[rev-vdW-DF2] Mo1 Ni3 Zn2 (No. 123): near-Fermi-level density of states (DOS, window half-width ≈ 0.2 eV) = 0.564 states/eV per atom
[rigid-ion Morse (force field)] Mg2GeO4 (Fd-3m), +1.5% uniaxial strain along [001] (remark: without LO-TO splitting): highest-frequency Γ mode without LO–TO splitting = 873 cm-1; vs experiment: unstrained Mg2GeO4 (Fd-3m): highest zone-centre phonon 777 cm⁻¹ (powder, Raman)
[MACE-MPA-0 (machine-learned potential)] Cd7 S5 Se1 Te1 (No. 160): compression modulus = 62 GPa
[r²SCAN+SOC] Cd1 In1 Sr1 Zn2 (No. 44): volume = 23.6 A^3/atom
[r²SCAN+D3(BJ)] BiSBr (P63mc): softest optical mode frequency at q = 0 (negative if unstable) = 19.30 cm-1, lattice thermal conductivity at 300 K, averaged over x, y and z = 2.329 W/m·K, phonon thermal conductivity κph in the plane normal to c at 300 K = 3.169 W/m·K, κph ∥ c at 300 K = 0.649 W/m·K, directionally averaged lattice thermal conductivity at 300 K without isotope scattering = 2.339 W/m·K
[DFT-PBEsol] Sn7Se2Te5 (C2/m): compression modulus = 48 GPa
[DFT-r2SCAN] CsCd4P2As (P4/mmm), on the lattice of CsMg4P2As: nearest-neighbor distance averaged over all atoms = 2.788 angstrom, mean bond length between the Cd site and its 4 nearest neighbours = 2.727 angstrom
[v2-sregTM] Al2 Cd2 Se6 Zn1 (No. 1): harmonic average of the effective mass of holes over crystal directions = 1.203 mₑ
[MVS] K2LiSb (F-43m): harmonic average of the effective mass of holes over crystal directions = 0.567 mₑ
[DFT-PBEsol] Ca1 H6 Ir1 K1 (No. 216): G_Hill = 20.83 GPa, isotropic Young's modulus in the Voigt–Reuss–Hill (VRH) scheme = 53.38 GPa, elastic constant C11 = 73.82 GPa, elastic constant C12 = 24.18 GPa, elastic constant C44 = 18.52 GPa
[DD-RSH-CAM] CdSiN2 (I-42d), +1.2% biaxial strain in the (001) plane: theoretical electronic band gap = 3.46 eV
[DFT-PBEsol] In1 La6 Tl3 (No. 25): near-Fermi-level density of states (DOS, window half-width ≈ 0.4 eV) = 1.036 states/eV per atom, frequency of the highest optical mode at Γ in the computed cell = 131.6 cm-1, formation energy referenced to the Immm phases of La₃In₂ and La₃Tl₂ = 0.845 meV per atom
[DFT-PBEsol] Cu2 Si2 Sr1 (No. 139): c-axis resistivity scaling figure of merit (ρ0λ) = 9.992 10⁻¹⁶ Ω m²
[DFT-r2SCAN] cubic antiperovskite Ca₃SnO: G_Hill = 51.48 GPa, isotropic Young's modulus in the Voigt–Reuss–Hill (VRH) scheme = 120.3 GPa, elastic constant C11 = 122.0 GPa, elastic constant C12 = 29.78 GPa, elastic constant C44 = 55.41 GPa
[DFT-r2SCAN] Al1 Cr2 Mn3 (No. 123), 20 GPa: a = 2.748 angstrom, lattice constant c = 8.319 angstrom, crystallographic density Dx = 7.817 g cm⁻³, nearest-neighbor distance averaged over all atoms = 2.347 angstrom, shortest Al–X distance (X in the first shell) = 2.461 angstrom, maximum first-shell bond length around aluminum = 2.751 angstrom
[DFT-HSE06] Ba1 Br1 I1 O4 (No. 41): theoretical electronic band gap = 2.80 eV